When TiGe2 (Immm) is calculated with r2SCAN, the formation enthalpy is -0.23 eV per atom.
When stannic oxide (SnO2) (I4/m, #87) is calculated with SevenNet-0 (machine-learned potential), the formation enthalpy is -1.62 eV per atom. As measured, SnO2 (rutile, P42/mnm) has a formation enthalpy of -138.8 kcal/mol.
When MgGeAs2 (Pna21) is calculated with SevenNet-l3i5 (machine-learned potential), the formation enthalpy is -0.28 eV per atom.
We ran PBE on SnHfCa2O6 (P4/mmm, #123) (remark: doubtful: it includes the strain energy of another functional's geometry) and found that its formation enthalpy is -2.62 eV per atom.
We ran PBEsol on GeSc2Te4 (Cccm, #66) and found that its formation enthalpy is -0.81 eV per atom.
When ordered Mg0.5Zn0.5O (P3m1, #156) (P3m1-type order, 17% pairs of dissimilar atoms) is calculated with PBE, the formation enthalpy is -2.02 eV per atom.
We ran WC on Zr2TiSe6 (Immm, #71) (remark: doubtful: it includes the strain energy of another functional's geometry) and found that its formation enthalpy is -0.99 eV per atom.
We ran LDA on In2O3 (Pbcn) and found that its formation enthalpy is -1.92 eV per atom. Experiment gives In2O3 (Ia-3) a formation enthalpy of -923 kJ/mol.
When ordered InSb0.5As0.25P0.25 (P-42m, #111) is calculated with PET-MAD-S 1.6 (machine-learned potential), the formation enthalpy is -0.27 eV per atom.
When PbSn2ZnO4 (I4mm, #107) is calculated with SevenNet-l3i5 (machine-learned potential), the formation enthalpy is -1.22 eV per atom.
We ran PBEsol on HfSnMg2O6 (R3, #146) and found that its formation enthalpy is -2.66 eV per atom.
When L21 InCu2Sc is calculated with PW91 (remark: doubtful: it includes the strain energy of another functional's geometry), the formation enthalpy is -0.30 eV per atom.
When ordered SnZr0.5Ti0.5O3 (Fm-3m, #225) is calculated with MACE-MPA-0 (machine-learned potential), the formation enthalpy is -2.38 eV per atom.
We ran SevenNet-0 (machine-learned potential) on L12 Pt3Sc (Pm-3m, #221) and found that its formation enthalpy is -1.04 eV per atom. In experiments on it, the formation enthalpy is -380 kJ/mol.
When chromium monoantimonide (CrSb) (Cmcm, #63) is calculated with PBEsol, the formation enthalpy is 0.15 eV per atom. In the lab, CrSb (P63/mmc) shows a formation enthalpy of -5.999 kJ/mol (powder, 298 K, high-temperature direct synthesis calorimetry).
When PtCa (P213, #198) is calculated with r2SCAN, the formation enthalpy is -0.75 eV per atom.